Simulation summary

Formula  Symmetry  System  Method  Result  expt.
CsCl-type GaRu  -  -  PBE+D3  total magnetic moment per atom 0.00 μ_B/atom  -
CaC2-type KO2  -  -  BEEF-vdW  total magnetic moment per atom 0.33 μ_B/atom  -
α-PtTi  -  -  AM05  total magnetic moment per atom 0.00 μ_B/atom  -
ceria (CeO2)  -  r2SCAN-optimized structure  CAM-B3LYP  computed bandgap 6.62 eV  band gap 3.19 eV
C15 Ni2Sc  -  -  vdW-DF-cx  average volume per atom 13.3 Å3/atom  volume 13.72 Å³/atom (diffraction)
double perovskite Cs2NaFeCl6  Fm-3m  on the r2SCAN+U+rVV10 structure  hybrid DFT (HSE06)  computed smallest valence-to-conduction band separation at the same k-point 3.11 eV  band gap 2.48 eV (cubic ordered double perovskite, single crystal, 90 K, optical absorption)
tistarite (Ti2O3)  -  -  DFT (r2SCAN)  a-axis length 5.102 Å; lattice parameter c 13.787 Å  a = 5.148, c = 13.63 Å (corundum type)
La4FeSb2S10  Pbcm  -  DFT-PBE  total magnetic moment per atom 0.24 μ_B/atom  -
GdB6  Pm-3m  -  PBE0  a-axis length 4.092 Å  a = 4.108 Å (cubic, CsCl type)
NaCl-type LiH  -  -  hybrid DFT (HSE06)  ε_∞ 3.98  electronic permittivity 3.6 (low temperature)
CuSe3Br  Pmna  -  LAK  a-axis length 14.606 Å; cell parameter along the b axis 5.007 Å; lattice parameter c 7.633 Å  a = 14.363, b = 4.488, c = 7.696 Å (diffraction, on the paper's own axes)
KTaO3  Pm-3m  -  optB88-vdW  average volume per atom 12.9 Å3/atom  volume 12.69 Å³/atom (298 K, diffraction)
rocksalt LiCl  -  r2SCAN-optimized structure  LC-ωPBE  computed smallest valence-to-conduction band separation at the same k-point 13.23 eV  band gap 9.5 eV (approximate, exciton absorption not clearly separated, optical absorption)
Al2Fe3Si4  Cmcm  -  vdW-DF-cx  a-axis length 3.636 Å; cell parameter along the b axis 12.150 Å; lattice parameter c 10.016 Å  a = 3.669, b = 12.385, c = 10.147 Å (293 K, diffraction, on the paper's own axes)
rocksalt CaSe  Fm-3m  -  MS2  bulk modulus B 52 GPa  bulk modulus 51 GPa (equation of state)
CuAs2O4  P42/mbc  -  vdW-DF2  ΔE_f -1.15 eV per atom  -
InHg7S6Cl5  P-1  -  PBE+D3  average volume per atom 25.5 Å3/atom  volume 25.02 Å³/atom (293 K, diffraction)
MnB4  P21/c  -  SCAN  a-axis length 5.425 Å; cell parameter along the b axis 5.315 Å; lattice parameter c 5.449 Å; β angle 114.90 °  a = 5.896, b = 5.367, c = 5.503 Å (monoclinic, P2_1/c setting, powder XRD, on the paper's own axes)
AgGdGe  P-62m  -  LAK  average volume per atom 22.3 Å3/atom  volume 20.92 Å³/atom (diffraction)
θ-CuAl2  I4/mcm  -  optB88-vdW  bulk modulus B 94 GPa  bulk modulus 117 GPa (powder, equation of state fit)
spinel CdCr2Se4  Fd-3m  -  hybrid DFT (HSE06)  isotropic modulus of rigidity 29.5 GPa; polycrystalline elastic modulus E 77.9 GPa; ν_iso 0.321; elastic stiffness coefficient c11 98.8 GPa; elastic stiffness coefficient c12 59.5 GPa; elastic stiffness coefficient c13 59.5 GPa  -
Li6Rb5B11O22  C2  -  DFT (r2SCAN)  ΔE_f -2.49 eV per atom  -
Ni3B2O6  Pnnm  -  PBE+U  ΔE_f -1.90 eV per atom  -
CsCl-type TlBr  -  structure relaxed with r2SCAN+rVV10  HISS  computed smallest valence-to-conduction band separation at the same k-point 2.68 eV  smallest direct gap 3.05 eV (optical)